Calculations on eta-AuSn4 (space group Ccce) with r2SCAN yield a density of states within about 0.2 eV of the Fermi level of 0.405 states/eV per atom.
Calculations on RbBr (rubidium bromide) (space group Pm-3m) (-1% biaxial strain parallel to (001)) with GW (G₀W₀@PBE) yield a calculated smallest direct gap of 7.065 eV. In the lab, unstrained RbBr (Fm-3m) shows a band gap of 7.2 eV.
Calculations on WMo3S8 (space group Pmm2) (+2.4% biaxial strain parallel to (001)) with PET-OMat-S+D3(BJ) (machine-learned potential) yield a volume of 18 Å³ per atom.
Calculations on GeSi3 (space group P-4m2) (-3% biaxial strain parallel to (100)) with GFN1-xTB (tight binding) yield a volume of 22 Å³ per atom.
With SevenNet-0 (machine-learned potential), we obtain for YPbPS (space group P4/mmm) a lowest optical phonon at the zone centre (negative if imaginary) of 39.71 cm⁻¹.
With PBEsol, we obtain for SnSi3C2Ge2 (space group Pmm2) a lattice constant a of 3.189 Å, a lattice constant b of 3.782 Å, a lattice constant c of 10.79 Å, a density of 4.750 g/cm³, a mean distance to the nearest neighbour of 2.070 Å and a shortest distance from Ge to its first shell of neighbours of 2.356 Å.
Calculations on monoclinic InGaO3 with HSE06@PBE yield a calculated smallest direct gap of 2.771 eV. Measurements on InGaO3 (C2/m) find a band gap of 3.3 eV (β-Ga2O3 type, approximate).
Calculations on ZnSe (space group P6422) with HSE06@PBE yield a calculated band gap of 1.4 eV. Experiment gives ZnSe (zincblende, F-43m) a band gap of 2.7 eV (298 K).
With PBEsol, we obtain for IrPdNi2Si4 (space group Pm) a density of states within about 0.2 eV of the Fermi level of 0.278 states/eV per atom.
With PBEsol, we obtain for a sheet of TaMoSeTe3 (+2% uniaxial strain in its plane, at right angles to a shortest lattice vector) (remark: doubtful) a work function of 4.9 eV.
With PBE, we obtain for GdGaAl2O6 (space group R3) (in the InGaAl2O6 lattice) a largest spin moment on one atom of 6.769 μB.
Calculations on TlGaTeSe (space group Amm2) with PBEsol yield a volume of 27 Å³ per atom.